sulvanite copper niobium sulfide in P-43m by r2SCAN+rVV10 → net magnetic moment μ 0.00 μB/atom
RhNbO4 in C2/m by HSE06 → calculated bandgap energy 2.55 eV
rocksalt lead polonide by r2SCAN → calculated density 9.33 g/cm³, energy relative to competing phases -159 meV per atom, cohesive energy per atom 2.85 eV per atom [lab value: density 9.6 g/cm³ (halite)]
CaAlTaO5 in C2/c, (110) surface by r2SCAN → γ_surf 1.13 J/m²
Ag2ZnSiO4 in Pc by HSE06 → electronic contribution to the dielectric constant 3.57, lowest optical phonon frequency at Γ 46 1/cm, highest Γ-point phonon frequency including LO–TO splitting 961 1/cm
SrHfO3 in Pnma by HSE06 → calculated bandgap energy 5.88 eV [lab value: SrHfO3 (Pnma): band gap 6.1 eV (film, spectroscopic ellipsometry)]
Cu8Fe2O5(PO4)4 in C2/m by r2SCAN+U → ΔE_f -1.64 eV per atom
BEL in C2/c by HSEsol → net magnetic moment μ 0.00 μB/atom
CoSbTe in P2/m by r2SCAN+rVV10 → ΔE_f -0.15 eV per atom
Sc2Ti2O7 in C2/m by BSE on r2SCAN → oxygen K-edge XANES linear dichroic signal 1.94 Mb, energy of the first O K-edge peak below the conduction band minimum (BSE) 0.1 eV
Na2CdSn3O8 in R-3m by HSE06 → lattice thermal conductivity κ_a at room temperature (Boltzmann transport, HSE06 hybrid functional) 12.05 W/m-K, lattice thermal conductivity κ_b at room temperature from HSE06 BTE calculations 12.05 W/m-K, BTE-predicted c-direction phonon thermal conductivity κ_ph at room temperature in HSE06 9.96 W/m-K, thermal-conductivity-weighted median phonon mean free path at room temperature from HSE06 BTE calculations 87.3 nm, isotropic average of κ_l at room temperature in the absence of isotopic disorder (HSE06 Boltzmann transport calculation) 11.58 W/m-K, fraction of the scattering of heat-carrying phonons arising from four-phonon (4ph) processes in an HSE06 Boltzmann transport calculation at room temperature 5.2 %
Cu2CdSiSe3S in Cm by DD-r2SCANH with spin-orbit coupling → difference between the lowest direct and fundamental band gaps (E_dir − E_g) in DD-r2SCANH 0.00 eV
K4Hf5O12 (10-11) surface in P-3m1 by r2SCAN → IP 4.86 eV
praseodymium indate perovskite by HSE06 (remark: 4f levels left out) → calculated direct gap E_g^dir 4.22 eV, calculated band gap with SOC 4.22 eV
lithium gallium disulfide in Pna2_1, temperature: 300 by Boltzmann equation in PET-MAD, on a structure that the potential relaxed and DFT didn't → mean phonon thermal conductivity κ_ph at room temperature from the Peierls-Boltzmann equation with a learned interatomic potential 11.36 W/m-K, highest principal lattice thermal conductivity at room temperature from the Peierls–Boltzmann equation with a machine-learned force field 12.60 W/m-K, LTC in the most thermally resistive direction at room temperature from the phonon Boltzmann equation with MLIP force constants 10.25 W/m-K, κ_L,max/κ_L,min at room temperature (MLIP, BTE) 1.23, Tr(κ_L)/3 of the isotope-pure crystal at room temperature from the phonon Boltzmann equation with an ML interatomic potential 11.60 W/m-K, average fractional linewidth Γ/ω at room temperature from the phonon BTE with an ML potential 0.87 % [lab value: thermal conductivity 9.108 W/(m K) (along b, 296.7 K, laser flash)]
Er2NiGe in Amm2 by r2SCAN, with independent particles → optical constant k of the film at 193 nm 1.96, refractive index n of the film at 193 nm 1.57, thickness needed to block 193 nm light to OD 3 55 nm
Tb2Fe3Si5 in P4/mnc by r2SCAN → ΔE_f -0.57 eV per atom
CuIn2PS2 in I-4m2, temperature: 300 by Boltzmann equation in the hybrid HSE06 → average lattice thermal conductivity at room temperature from the Boltzmann transport equation (HSE06) 8.39 W/m-K, phonon thermal conductivity κ_ph in the direction where it is lowest, from the Boltzmann equation with HSE06 at room temperature 7.30 W/m-K, κ_ph anisotropy ratio (max/min, 300 K, HSE06-BTE) 1.22, mode-averaged relative phonon linewidth ⟨Γ/ω⟩ (HSE06 + BTE, 300 K) 2.32 %, proportion of lattice thermal conductivity due to interband phonon tunnelling at room temperature (Boltzmann transport, HSE06) 1.13 %
Ra4Al2O7 (001) surface in P2_1/c by r2SCAN (remark: may be polar) → γ_surf 0.83 J/m²
Magnéli phase trivanadium pentoxide in P2/c by r2SCAN+U, with PBEsol+U's ε∞ → ε(0) 20.6
Ta2GaSb3 in P-4m2 by r2SCAN → calculated density 10.83 g/cm³, energy relative to competing phases 91 meV per atom, cohesive energy per atom 4.53 eV per atom, DOS at the Fermi level 0.30 per eV per atom
magnesium boronitride in P6_3cm by r2SCAN → shear modulus of elasticity 42 GPa, Young's modulus E 112 GPa
CaPb2O3 in Pnma by derived from AMSET without the carriers' screening of phonons (r2SCAN's bands fitted to HSE06's, with spin-orbit coupling), and from the phonons' Boltzmann equation (r2SCAN) → figure of merit zT at 600 K and optimal hole doping, with κ_l scaled from its 300 K value 0.080
cubic strontium molybdenum trioxide by r2SCAN → mean absorption cross section per unit volume of a small sphere in water at wavelengths from 700 to 1350 nm 10.3 μm² per μm³, mean absorption cross section per unit volume of a small sphere in water at wavelengths from 400 to 700 nm 37.3 μm² per μm³